{"formula": "tetragonal ordered FeGa₀.₅Al₁.₅", "sg": "P4mm", "xc": "r2SCAN", "maximum on-site magnetic moment [μB]": 1.32, "magnetisation μ0M [T]": 0.00, "abs(P(EF)) [%]": 0.0, "energy advantage of parallel spin alignment over the best alternative arrangement [meV per magnetic atom]": -74}
{"formula": "CrMoO4", "sg": "Cmmm", "case": "start: HSE06", "xc": "spin-polarised G₀W₀@HSE06", "height of the lowest empty d state above the conduction band bottom from one-shot GW on top of HSE06 [eV]": 0.00}
{"formula": "rhombohedral NaSbTe₂", "sg": "R3̄m", "xc": "HSE06+D3", "theoretical Eg [eV]": 1.19, "experimental value": "NaSbTe2 (alloy, Fm-3m): band gap 0.47 eV"}
{"formula": "hexagonal Ge₃ZnZr₅", "sg": "P6₃/mcm", "xc": "r2SCAN", "volume per atom [Å3/atom]": 18.9}
{"formula": "orthorhombic Li₂PtRb₂Se₃", "sg": "Immm", "xc": "vdW-DF-cx", "magnetic moment per atom [μ_B/atom]": 0.00}
{"formula": "kaolinite (Al₂H₄O₉Si₂)", "xc": "an optimally tuned hybrid (PBE-based)", "theoretical difference between the minimum direct gap and the fundamental gap with the optimally tuned hybrid functional [eV]": 0.09, "optimally tuned αSR [%]": 41.0, "Wannier spread Ω of the orbital used for tuning [Å²]": 0.75}
{"formula": "SrSnN2", "sg": "R-3m", "xc": "PBE", "volume per atom [Å3/atom]": 14.8}
{"formula": "tetragonal Ge₂Zr₃", "sg": "P4/mbm", "xc": "PBE", "volume per atom [Å3/atom]": 19.6}
{"formula": "rhombohedral As₇Cs₃", "sg": "R3", "xc": "r²SCAN+rVV10", "theoretical density [g cm⁻³]": 3.93, "energy relative to competing phases [meV/atom]": 63, "cohesive energy Ec [eV per atom]": 2.81}
{"formula": "orthorhombic CFe₈Mn₂", "sg": "Pmma", "xc": "r2SCAN", "shear modulus [GPa]": 56.2, "E [GPa]": 150}
{"formula": "tetragonal LiMnSb", "sg": "P4/nmm", "xc": "r²SCAN+rVV10", "theoretical density [g cm⁻³]": 4.94, "energy relative to competing phases [meV/atom]": -63, "cohesive energy Ec [eV per atom]": 3.12}
{"formula": "orthorhombic GaMgSbTe", "sg": "Pmm2", "xc": "HSE06", "theoretical direct gap Eg^dir [eV]": 1.21}
{"formula": "orthorhombic F₅IPb₃", "sg": "Cmcm", "xc": "PBE", "formation enthalpy [eV per atom]": -2.04}
{"formula": "tetragonal CoIr₄Os₄", "sg": "I4/mmm", "xc": "PBE", "shear modulus [GPa]": 225, "E [GPa]": 556}
{"formula": "Na3Cu2O4", "sg": "P21/c", "xc": "r2SCAN", "volume per atom [Å3/atom]": 13.1}
{"formula": "LaRu2As2", "sg": "I4/mmm", "xc": "PBE", "volume per atom [Å3/atom]": 19.2}
{"formula": "rhombohedral Br₄P", "sg": "R3̄m", "xc": "r²SCAN+D4", "formation enthalpy [eV per atom]": -0.30}
{"formula": "trigonal NaScTe₂", "sg": "P3̄m1", "xc": "HSE06", "theoretical direct gap Eg^dir [eV]": 1.33}
{"formula": "tetragonal AgBrOPb", "sg": "P4/nmm", "xc": "HSE06", "theoretical direct gap Eg^dir [eV]": 2.00}
{"formula": "rhombohedral HO₂Ti", "sg": "R3m", "xc": "r2SCAN", "magnetic moment per atom [μ_B/atom]": 0.25}
{"formula": "orthorhombic Fe₂S₃", "sg": "Imm2", "xc": "r2SCAN", "energy relative to competing phases [meV/atom]": 65}
{"formula": "La2Lu4O9", "sg": "C2/m", "xc": "r2SCAN", "theoretical density [g cm⁻³]": 8.76, "cohesive energy Ec [eV per atom]": 7.13}
{"formula": "LiY2CuSe4", "sg": "Pm", "xc": "HSE06", "volume per atom [Å3/atom]": 24.1}
{"formula": "GaCr2Se4", "sg": "Fd-3m", "xc": "PBE", "maximum on-site magnetic moment [μB]": 2.95, "magnetisation μ0M [T]": 0.47, "abs(P(EF)) [%]": 3, "energy advantage of parallel spin alignment over the best alternative arrangement [meV per magnetic atom]": 33}